Crystal; Symmetry; Case; Functional; Remark; Result; measured
orthorhombic AlLaZn; Pnma; -; PBEsol; -; density of states within about 0.4 eV of the Fermi level 0.596 states/eV per atom; -
SrCuAsF; P4/nmm; -; PBEsol; -; lowest optical phonon at the zone centre (negative if imaginary) 53.07 cm⁻¹; -
Cd2HgZnS4; I-4; neutral Hg vacancy, 32-atom cell; HISS; doubtful: the moment doesn't fit the electron count, so bands are partly filled on this k-mesh; "calculated widest gap near the Fermi level 1.725 eV; calculated gap between filled and empty levels 0.000 eV; net spin moment of the cell 1.75 μB; largest spin moment on one atom 0.318 μB"; -
InPtY2; -; (110)-oriented film, thickness: approx. 10 Å, indexing: ordered cell, substitution: Ga for outermost In; MVS; -; density of states within about 0.2 eV of the Fermi level 0.544 states/eV per atom; -
In4AlP4Sb; I-4m2; (100) surface, 8.4 Å film; HSE06; -; calculated band gap 1.2 eV; -
Sc2Te3; C2/m; (010) surface, 18.2 Å film; PBEsol; -; ionization energy 4.7 eV; -
monoclinic Ba3CuIn; C2/m; -; HSE06; doubtful: it includes the strain energy of another functional's geometry; energy of formation -0.2 eV/atom; -
Sr2FeTaO6; Fm-3m; P substituting for O, 1 in 24; HSE06; not the ground state; "calculated widest gap near the Fermi level 1.088 eV; calculated gap between filled and empty levels 1.088 eV; net spin moment of the cell 19 μB; largest spin moment on one atom 4.163 μB"; Sr2FeTaO6 (alloy, Pnma): band gap = 2.08 eV (nanostructure, diffuse reflectance)
SrPdIn; P-6m2; neutral Sr vacancy, 36-atom cell, from the pure elements; r²SCAN; doubtful; defect formation energy 2.9 eV; -
Hg5Se3Te2; Imm2; (010) surface, 11.1 Å film; r2SCAN+D4; -; surface energy 0.3 J/m2; -
Y5PdCu4; P4/mmm; neutral Y vacancy (site 3 of 3), 40-atom cell; PBEsol; -; density of states within about 0.4 eV of the Fermi level 0.720 states/eV per atom; -
tetragonal Al4InSb5(1 0 0); I-4m2; t_film = 4.4 Å; HISS+SOC; -; calculated band gap 2.0 eV; -
trigonal CF2N2Sr2(11-20); P-3m1; t_film = 10.0 Å; LDA; -; electron affinity 1.4 eV; -
tetragonal AgBaCuSb2(1 0 0); P4/nmm; t_film = 4.7 Å; optB88-vdW; -; calculated band gap 0.0 eV; -
trigonal CoRh5(10-10); P-3m1; t_film = 4.6 Å; r²SCAN; -; net moment 1.2 μB/atom; -
monoclinic Ag2HgSe3SiTe; Cm; -; r²SCAN; -; energy of formation -0.3 eV/atom; -
monoclinic BiSbSe2Te; P21/m; two-dimensional structure, 1 layer thick; r2SCAN+D3(BJ); -; electron affinity 4.6 eV; -
rhombohedral BaGe2Ni(11-20); R-3m; t_film = 8.1 Å; PBEsol; -; calculated band gap 0.0 eV; -
tetragonal Ti3W2Zn(1 1 0); P4/mmm; t_film = 9.0 Å; WC; -; density of states within about 0.2 eV of the Fermi level 1.322 states/eV per atom; -
tetragonal Pt2Si4TiW; P4/mmm; titanium-site niobium, sublattice concentration 1/4; r²SCAN; -; substitution energy 0.4 eV; -
rhombohedral NpRh3; R-3m; -; MACE-MPA-0 (machine-learned potential); -; volume 16 Å³/atom; NpRh3 (Pm-3m): volume = 16.41 Å³/atom (diffraction)
monoclinic CGe9(0 1 0); Cm; t_film = 7.7 Å; HSE03; -; ionization energy 4.8 eV; -
monoclinic AuGa2Mg2; C2/m; gold-site copper, sublattice concentration 1/6; PET-OMAD-S (machine-learned potential); -; substitution energy 0.9 eV; -
MnPd4; I4/m; (110) surface, 4.3 Å film; HSE06; not the ground state; work function 4.6 eV; -
tetragonal Hf3Mn2Zr; P4/mmm; neutral zirconium vacancy, 24 atoms per supercell; PBEsol; -; "density of states within about 0.4 eV of the Fermi level 1.306 states/eV per atom; spin polarisation near the Fermi level -2.65 %; largest spin moment on one atom 0.079 μB"; -
orthorhombic potassium trisulfide(1 0 0); Cmc21; t_film = 10.8 Å; r²SCAN; -; calculated smallest direct gap 1.752 eV; -
spinel nickel germanate; -; nickel-site tantalum, sublattice concentration 1/8; HSE06; doubtful: the moment doesn't fit the electron count, so bands are partly filled on this k-mesh; "calculated widest gap near the Fermi level 0.268 eV; calculated gap between filled and empty levels 0.000 eV; net spin moment of the cell 12 μB; largest spin moment on one atom 1.739 μB"; -
orthorhombic PdSiTi; Pnma; titanium-site zirconium, sublattice concentration 1/8; PET-MAD-S 1.6 (machine-learned potential); -; substitution energy -0.4 eV; -
trigonal Ga2GeLaSi; P3m1; -; r2SCAN+D3(BJ)+SOC; doubtful: it includes the strain energy of another functional's geometry; energy of mixing from LaGa2Ge2 and LaGa2Si2 in the P-3m1 structure -0.939 meV/atom; -
monoclinic Ag2Ba3Pd7; C2/m; silver-site zinc, sublattice concentration 1/6; r²SCAN; -; "lattice constant a 9.833 Å; lattice constant b 5.676 Å; lattice constant c 9.545 Å; mean distance from the doped site to its 6 nearest neighbours 2.656 Å; change in volume per atom -0.420 %"; -
W4Te3S5; Cm; -; r2SCAN+rVV10; -; calculated band gap 0.9 eV; -
tetragonal OSc2(0 0 1); I41/amd; t_film = 12.0 Å; r²SCAN; -; calculated band gap 0.0 eV; -